Simulation summary

## Ba₂SmInTe₅ (space group Cmc2₁)
PBEsol results
heat of formation: -1.3 eV per atom

## chalcopyrite AgInS₂ (space group I4̄2d)
LAK results
heat of formation: -0.7 eV per atom

## monoclinic TaNi₃
PBE+D3 results
heat of formation: -0.4 eV per atom

## CsCl-type TiCo
r2SCAN+D4 results
heat of formation: -0.4 eV per atom
experimental value: formation enthalpy -82.6 kJ/mol (298 K, direct synthesis calorimetry)